Compound, Symmetry, Case, measured, Method, Remark, Result
SrInO6I, P312, -, -, B3LYP, -, lowest optical phonon at the zone centre (negative if imaginary) 107.3 cm⁻¹
Cd3S4SeZn2, "R3m, #160", [11-20] axis strained uniaxially by -0.5%, -, PBE0+SOC, -, computed band gap 2.25 eV
LaYIrPd, F-43m, -, -, PBEsol, -, phonon-limited resistivity at 300 K 24.4 μΩ cm
Al3Ti, "Pm-3m, #221", at 12 gigapascals, -, PBEsol, -, lowest optical phonon at the zone centre (negative if imaginary) 300.5 cm⁻¹
In2S3, Imm2, +1% uniaxial strain along [100], "unstrained In2S3 (beta, tetragonal, I41/amd): band gap 2.0 eV (single crystal, optical absorption)", HSE12, -, computed band gap 2.22 eV
Ag5Sr, "P6/mmm, #191", -, -, r²SCAN+SOC, -, density of states within about 0.2 eV of the Fermi level 0.368 states/eV per atom
AlGa4P4Sb, "Imm2, #44", ε_biax = -2% in the (001) plane, -, r²SCAN, -, volume 21.3 Å³ per atom
zircon-type LuO4V, "I41/amd, #141", -, "volume 12.80 Å³/atom (298 K, diffraction)", AM05, -, volume 12.8 Å³ per atom
S3W, "P4/ncc, #130", -, -, LDA, doubtful: it includes the strain energy of another functional's geometry, formation energy -0.42 eV per atom
AuLuS3Sr, "Cmcm, #63", -, -, HSE06, -, computed smallest direct gap 2.615 eV
Cd2Pb2S3Te, "Pm, #6", -, -, r²SCAN+SOC, -, hole mass (harmonic mean over directions) 0.578 m_e
GaIn5Sb6, "P3m1, #156", -, -, PET-MAD-S 1.6 (machine-learned potential), -, elastic constant C44 16.58 GPa; Poisson's ratio (Hill average) 0.295; Vickers hardness (empirical estimate) 3.152 GPa; longitudinal speed of sound in a polycrystal 3.581 km/s; transverse speed of sound in a polycrystal 1.931 km/s; elastic Debye temperature 198.1 K
Bi2Li2PbSr, "P-3m1, #164", -, -, TASK, -, hole mass (harmonic mean over directions) 0.243 m_e; median energy of the optical transitions 2.436 eV
beta-Al2O5Ti, "Cmcm, #63", [001] axis strained uniaxially by -1%, "unstrained Al2O5Ti (orthorhombic, Cmcm): refractive index 1.98 (at 589 nm, least principal value)", PBEsol, -, lowest optical phonon at the zone centre (negative if imaginary) 176.2 cm⁻¹; mean electronic relative permittivity 4.154; long-wavelength refractive index (mean over directions) 2.038
Pb4SSe2Te, "R3m, #160", ε_biax = -1.5% in the (11-20) plane, -, PET-OMat-S (machine-learned potential), -, "energy relative to the unstrained cell 3.308 meV/atom; mean in-plane stress, positive in tension -1.196 GPa"
CsK2Nb3O9, "P3m1, #156", -, -, LAK, -, hole mass (harmonic mean over directions) 1.825 m_e
CuFeNi2, "P4/mmm, #123", at the lattice parameters of FePd2Cu, -, PBEsol, without LO-TO splitting, highest zone-center phonon 201 cm⁻¹
zinc-blende BeTe, -, -, smallest direct gap 4.1 eV (298 K), r²SCAN0, -, computed smallest direct gap 5.403 eV
LaCuSnS3, P21/m, +2% biaxial strain in the (001) plane, -, r²SCAN, doubtful: it relaxed to a cell whose proportions differ from the given one's by over 8%, static dielectric constant 18.1
monoclinic GaTe, C2/m, +4.5% uniaxial strain along [010], unstrained GaTe (C2/m): volume 29.94 Å³/atom (diffraction), r²SCAN+D3(BJ), -, volume 31.0 Å³ per atom
Na2LaScSeS3, Pm, +2% biaxial strain in the (010) plane, -, r²SCAN50, -, "computed smallest direct gap 5.314 eV; energy relative to the unstrained cell 5.609 meV/atom; mean in-plane stress, positive in tension 1.864 GPa"
BaCu2ScSi2, "P-3m1, #164", -, -, MACE-MPA-0 (machine-learned potential), -, volume 20.6 Å³ per atom
YV2Sn2, I4/mmm, -, -, LDA, without LO-TO splitting, highest zone-center phonon 282 cm⁻¹
F2La2SSe, "Imm2, #44", -, -, PBEsol, -, mean electronic relative permittivity 6.271; long-wavelength refractive index (mean over directions) 2.504